First-principles data

DFT (PBEsol) gives LiSi2N3 in Cmc21 a ρ of 2.989 g/cm^3, a mean nearest-neighbour distance of 1.773 Å, a cell parameter a of 9.230 Å, a unit cell dimension b of 5.293 Å, a c lattice constant of 4.782 Å and an average distance from Li to its 5 nearest neighbors of 2.253 Å. In the lab, it shows a = 9.213, b = 5.298, c = 4.78 Å (293 K, powder XRD, on the paper's own axes).

DFT (PBE) predicts that Ca2 O5 S1 Zr2 in Pmn2₁, No. 31 has a ρ of 4.213 g/cm^3, a mean nearest-neighbour distance of 2.191 Å, a cell parameter a of 9.002 Å, a unit cell dimension b of 5.727 Å, a c lattice constant of 5.728 Å and an average distance from O to its 3 nearest neighbors of 2.202 Å.

DFT (PBEsol) predicts that Al6 B1 Ga1 P8 in F-43m, No. 216 has a ρ of 2.650 g/cm^3, a mean nearest-neighbour distance of 2.251 Å, a cell parameter a of 10.71 Å, an average distance from Ga to its 4 nearest neighbors of 2.318 Å and an average distance from B to its 4 nearest neighbors of 2.096 Å.

DFT (PBE) gives vacancy-ordered double perovskite Cs₂SnCl₆ a ρ of 3.206 g/cm^3, a mean nearest-neighbour distance of 2.772 Å, a cell parameter a of 10.73 Å and a mean nearest-neighbor distance dNN(Cl) of 2.478 Å. Experiment gives it a = 10.382 Å.

DFT (PBEsol) gives YInAlGaO6 in R3 a ρ of 6.159 g/cm^3, a mean nearest-neighbour distance of 1.968 Å, a cell parameter a of 5.278 Å, a c lattice constant of 13.29 Å, an average distance from In to its 6 nearest neighbors of 2.212 Å and an average distance from Y to its 6 nearest neighbors of 2.303 Å.

DFT (r2SCAN) gives B4 Co1 Fe3 Ni4 in Amm2, No. 38 a ρ of 7.913 g/cm^3, a mean nearest-neighbour distance of 2.098 Å, a cell parameter a of 4.166 Å, a unit cell dimension b of 7.249 Å, a c lattice constant of 7.011 Å and an average distance from Fe to its 15 nearest neighbors of 2.479 Å.

PBE+D3(BJ) gives ordered ZrBr₂.₅Cl₁.₅ in P1, No. 1 a ρ of 3.710 g/cm^3, a mean nearest-neighbour distance of 2.490 Å, a cell parameter a of 6.368 Å, a unit cell dimension b of 6.500 Å, a c lattice constant of 7.764 Å and a mean nearest-neighbor distance dNN(Cl) of 2.448 Å.

DFT (PBE) predicts that O2 Pb4 Se1 Te1 in P2/m, No. 10 has a ρ of 9.021 g/cm^3, a mean nearest-neighbour distance of 2.798 Å, a cell parameter a of 7.063 Å, a unit cell dimension b of 4.101 Å, a c lattice constant of 7.183 Å and a conventional unit cell angle β of 109.2 °.

DFT (PBEsol) gives Al2 Bi2 Ga2 P1 Sb1 in C2, No. 5 a ρ of 5.716 g/cm^3, a mean nearest-neighbour distance of 2.513 Å, a cell parameter a of 13.56 Å, a unit cell dimension b of 6.051 Å, a c lattice constant of 6.046 Å and a conventional unit cell angle β of 116.5 °.

DFT (PBEsol) predicts that ordered SnSe₀.₅S₀.₅ in P4/mmm, No. 123 has a ρ of 5.799 g/cm^3, a mean nearest-neighbour distance of 2.922 Å, an average distance from Se to its 6 nearest neighbors of 2.922 Å and an average distance from S to its 6 nearest neighbors of 2.922 Å.

DFT (PBEsol) gives SnGeSi2O8 in P1 a ρ of 3.364 g/cm^3, a mean nearest-neighbour distance of 1.684 Å, a cell parameter a of 5.035 Å, a unit cell dimension b of 5.042 Å, a c lattice constant of 7.303 Å and an average distance from Sn to its 5 nearest neighbors of 2.196 Å.

DFT (PBEsol) gives C3 N2 Nb4 in C2/m, No. 12 a ρ of 6.931 g/cm^3, a mean nearest-neighbour distance of 2.128 Å, a cell parameter a of 9.818 Å, a unit cell dimension b of 4.315 Å, a c lattice constant of 6.942 Å and a conventional unit cell angle β of 134.8 °.

DFT (PBE) gives ordered GaSb₀.₅P₀.₅ in P-4m2, No. 115 a ρ of 4.820 g/cm^3, a mean nearest-neighbour distance of 2.496 Å, an average distance from P to its 4 nearest neighbors of 2.451 Å and an average distance from Sb to its 4 nearest neighbors of 2.631 Å.

DFT (PBEsol) gives Mg2Hf2ZrTiO10 in Cm a ρ of 5.754 g/cm^3, a mean nearest-neighbour distance of 1.974 Å, a cell parameter a of 10.15 Å, a unit cell dimension b of 3.906 Å, a c lattice constant of 10.26 Å and a conventional unit cell angle β of 91.08 °.

DFT (LDA) gives YAg2Au2In in Imm2 a ρ of 11.87 g/cm^3, a mean nearest-neighbour distance of 2.848 Å, a cell parameter a of 5.367 Å, a unit cell dimension b of 5.505 Å, a c lattice constant of 7.701 Å and an average distance from Ag to its 6 nearest neighbors of 2.708 Å.

DFT (PBEsol) gives ordered Mn₃Si₀.₇₅Ge₀.₂₅ in Pm-3m, No. 221 (remark: doubtful) a ρ of 7.740 g/cm^3, a mean nearest-neighbour distance of 2.412 Å, a cell parameter a of 5.594 Å, an average distance from Si to its 8 nearest neighbors of 2.415 Å and an average distance from Ge to its 8 nearest neighbors of 2.444 Å.